## Ti2MoWSe2S2 (P3m1), (1+1) SL
PBEsol results
density of states within about 0.4 eV of the Fermi energy: 0.686 states/eV per atom

## TaRuRhCo (Pmmm)
PBEsol results
lattice parameter a: 3.738 Å
unit-cell parameter b: 3.770 Å
c-axis lattice parameter: 3.811 Å
density: 13.72 g/cm³
⟨dNN⟩: 2.655 Å
mean Ta–neighbor distance (12 nearest neighbors): 2.668 Å

## Bi2ScAlO6 (R3m), (2+2) SL
MACE-MPA-0+D3(BJ) (machine-learned potential) results
cell volume per atom: 12.9 A^3/atom

## Ga3SbPAs (Pm), (2+2) SL
PBEsol results
formation energy per atom: -0.24 eV per atom

## Ta2Nb4C3N3 (Pm), (1+1) SL
PBE results
density: 9.993 g/cm³
⟨dNN⟩: 2.241 Å
lattice parameter a: 5.938 Å
unit-cell parameter b: 3.012 Å
c-axis lattice parameter: 7.745 Å
lattice parameter β (conventional cell): 103.2 °

## chalcopyrite ZnGeP2
r2SCAN results
hole conductivity effective mass (directional harmonic mean): 0.209 m_e
measured: hole mass 0.5 m_e (260 to 430 K, transport)

## Sn4SSeTe2 (Pm)
rev-vdW-DF2 results
formation energy per atom: -0.39 eV per atom

## RbNaLi2Se4 (P-6m2), (1+1) SL
PBE results
electron effective mass: 0.58 m_e

## PtSSe, 2D sheet, parallel bilayer, Se-on-Se stacking
r²SCAN+rVV10 results
interlayer binding energy of the bilayer: 0.324 J/m²

## TiPtGe2 (Pmn21)
WC results
remark: doubtful: it includes the strain energy of another functional's geometry
formation energy per atom: -0.54 eV per atom

## Ag3Au3InSn (P-6m2), 3 + 3 superlattice
r2SCAN results
cell volume per atom: 18.7 A^3/atom

## Fe2SbSe (P-6m2)
MACE-MPA-0 (machine-learned potential) results
cell volume per atom: 16.4 A^3/atom

## ZnSnSb2 (I-42d)
HSE06 results
calculated energy gap: 0.50 eV
measured: band gap 0.4 eV

## SnSSe, sheet, two layers, parallel, Se over S
rev-vdW-DF2 results
interlayer binding energy of the bilayer: 0.161 J/m²

## Ta2PSbS2 (Cm)
PBEsol results
remark: doubtful: it includes the strain energy of another functional's geometry
formation energy per atom: -0.66 eV per atom

## SnSi2Ge3 (Imm2)
PBEsol results
formation energy per atom: 0.04 eV per atom

## PdRuNi2Ge2Si2 (Pm), (1+1) SL
LDA results
density of states within about 0.4 eV of the Fermi energy: 0.303 states/eV per atom

## NiSi2 (Fm-3m)
PBE results
cell volume per atom: 13.5 A^3/atom
measured: volume 13.17 Å³/atom (diffraction)

## HfCd2 (Fd-3m)
PBEsol results
cell volume per atom: 20.2 A^3/atom

## CdMnO2 (P3m1)
LDA results
remark: not the ground state
density of states within about 0.4 eV of the Fermi energy: 0.210 states/eV per atom
DOS spin polarization near EF: 45.65 %

## In2Al2SbAs2P (Pmm2), (2+2) SL
r²SCAN+D3(BJ) results
calculated energy gap: 0.70 eV

## SnZnSe2, sheet, two layers, turned 180°, Se over Se
HSE03 results
remark: doubtful
E_vac − E_VBM: 6.60 eV

## TaVNbCN2 (Amm2), (1+1) SL
PET-MAD-S 1.6 (machine-learned potential) results
formation energy per atom: -0.92 eV per atom

## ScGaAlBP4 (P1), 2 + 2 superlattice
RPBE results
formation energy per atom: -0.40 eV per atom